Simulation summary

Within PBE0+D4, the (11-20) surface of CdHgSeTe in P3m1 (9.1 Å film) is found to have a calculated band gap of 2.37 eV.

A free-standing 2D crystal of MnSb<sub>2</sub>F<sub>12</sub> in P-1, triclinic (1 layer) was studied in LAK, where its calculated band gap equals 2.91 eV.

Within PET-OMat-S (machine-learned potential), a free-standing 2D crystal of BaZrTe<sub>6</sub> in Amm2, orthorhombic (1 layer) (remark: doubtful: it includes the strain energy of another functional's geometry) is found to have a formation energy of -0.68 eV per atom.

A free-standing 2D crystal of InGaSeTe in R3m, rhombohedral (1 layer) was studied in optB88-vdW (remark: doubtful), where its ionization potential equals 5.11 eV.

Within PET-OMat-S (machine-learned potential), the Bi<sub>2</sub>Se<sub>3</sub> (100) surface in Pnma, orthorhombic (5.8 Å film) is found to have a surface energy of 0.04 J/m².

Pb<sub>Ga</sub> in In<sub>2</sub>GaP<sub>2</sub>Sb in P3m1, trigonal (1 in 4) was studied in PET-OMat-S (machine-learned potential), where its substitution energy equals 0.94 eV.

Within r²SCAN, ordered In<sub>0.75</sub>Ga<sub>0.25</sub>Sb in Pm, monoclinic (remark: doubtful: it includes the strain energy of another functional's geometry) is found to have a formation energy of -0.22 eV per atom.

Within LDA, post-perovskite CaIrO<sub>3</sub> is found to have a density of states within about 0.4 eV of the Fermi level of 0.529 states/eV per atom.

Within WC, the Ti<sub>3</sub>CN<sub>2</sub> (001) surface in Immm, orthorhombic (18.2 Å film) is found to have a work function of 2.70 eV.

A sheet of InAlS3 in Cm (2 layers) was studied in PBE+D3(BJ) (remark: doubtful), where its ionization potential equals 6.50 eV.

Within PBE, Hf<sub>Ti</sub> in ordered Zr<sub>0.5</sub>Ti<sub>0.5</sub>N in R-3m, rhombohedral (25% Hf) is found to have a lattice constant a of 3.164 Å, a lattice constant c of 30.86 Å, a mean distance from the doped site to its 6 nearest neighbours of 2.238 Å and a change in volume per atom of 2.620 %.

Ag<sub>5</sub>W<sub>3</sub> in Im-3m, cubic was studied in PET-OMat-S (machine-learned potential), where its elastic constant C11 equals 127.2 GPa, its elastic constant C12 equals 175.4 GPa, its elastic constant C44 equals 98.39 GPa and its highest zone-centre vibration of the computed cell equals 182.6 cm⁻¹.

Within PBEsol, the Heusler LaCu<sub>2</sub>In (110) surface (7.2 Å film) is found to have a density of states within about 0.2 eV of the Fermi level of 0.636 states/eV per atom.

The (010) surface of MoWSi4 in Cmmm (11.7 Å film) was studied in MACE-MPA-0 (machine-learned potential), where its surface energy equals 2.25 J/m².

A (111)-oriented film of Ir (about 11 Å thick, with Ru for the outermost Ir) was studied in r²SCAN, where its work function equals 5.09 eV.

Within PBE, a free-standing 2D crystal of ordered As<sub>2</sub>Se<sub>0.5</sub>S<sub>2.5</sub> is found to have an ionization potential of 5.91 eV.

the GaAlO<sub>3</sub> (0001) surface in R-3, rhombohedral (13.3 Å film) was studied in PBEsol, where its surface energy equals 1.12 J/m².

Within LDA, the SiC (10-10) surface in P6<sub>3</sub>/mmc, hexagonal (4.9 Å film) is found to have a surface energy of 3.21 J/m². In experiments on SiC (phase not stated), the mean surface energy is 2.8 J/m² (ceramic).

ordered Mg<sub>0.6</sub>Zn<sub>0.4</sub>O in C2/m, monoclinic was studied in rigid-ion Morse (force field), where its volume equals 9.3 Å³ per atom.

Within r²SCAN, the (010) surface of Ru3NiPt2Al6 in Cmmm (6.4 Å film) is found to have a mean distance to the nearest neighbour of 2.538 Å, a distance between the film's outermost nuclei of 4.222 Å and a shortest distance between two atoms of 2.515 Å.

Within HSE06, Sn<sub>Nb</sub> (site 1 of 2) in TaNb<sub>2</sub>BiO<sub>10</sub> in Amm2, orthorhombic (1 in 4) (remark: doubtful) is found to have a calculated widest gap near the Fermi level of 1.633 eV.

Within PBE+D3(BJ), W<sub>2</sub>Mo<sub>2</sub>TeS<sub>3</sub>Se<sub>4</sub> in Pm, monoclinic is found to have a hole mass (harmonic mean over directions) of 0.930 m_e and an energy of mixing from WMoS2Se2 and WMoTe2Se2 in the Pm structure of 7.282 meV/atom.

Within PBE, CuAu-type NaBi is found to have a density of states within about 0.2 eV of the Fermi level of 0.403 states/eV per atom.

the MnVSi<sub>2</sub> (100) surface in P2<sub>1</sub>, monoclinic (4.6 Å film) was studied in PBEsol, where its largest spin moment on one atom equals 0.000 μB.

The (11-20) surface of ZrTe in P-6m2 (7.6 Å film) was studied in PET-OMAD-S (machine-learned potential), where its surface energy equals 1.14 J/m².

cinnabar-type HgTe was studied in HSE06@PBE, where its calculated widest gap near the Fermi level equals 1.083 eV and its calculated gap between filled and empty levels equals 1.083 eV. In experiments on HgTe (phase not stated), the band gap is 0.0 eV (zero-gap material).

Within HSE06+D3(BJ), a free-standing 2D crystal of ordered Sb<sub>2</sub>S<sub>1.5</sub>Se<sub>1.5</sub> in Pm, monoclinic (1 layer) is found to have a calculated smallest direct gap of 1.758 eV. As measured, Sb2S1.5Se1.5 (alloy, Pnma) has a band gap of 1.33 eV (nanostructure, optical absorption).

The (11-20) surface of alpha-LiAlO2 in R-3m (7.0 Å film) was studied in PBE, where its electron affinity equals 2.32 eV.

the MoFe<sub>2</sub>B<sub>4</sub> (001) surface in Immm, orthorhombic (18.8 Å film) was studied in r²SCAN (remark: doubtful: it includes the strain energy of another functional's geometry), where its surface energy equals 2.05 J/m².

Within r²SCAN, the ordered Si<sub>0.5</sub>Ge<sub>0.5</sub> (110) surface in C2/c, monoclinic (9.9 Å film, hydrogen-capped) is found to have an electron affinity of 3.34 eV.

Neutral V<sub>C</sub> (site 4 of 5) in HfTa<sub>3</sub>WC<sub>5</sub> in Cm, monoclinic (30-atom cell) was studied in PBE, where its mean outward shift of the defect site's first shell of neighbours equals 0.076 Å and its largest shift of a host atom equals 0.097 Å.

Si substituting for P (site 1 of 4) in In5P4As in R3m (1 in 16) was studied in PBEsol (remark: doubtful), where its net spin moment of the cell equals 0.480 μB and its largest spin moment on one atom equals 0.046 μB.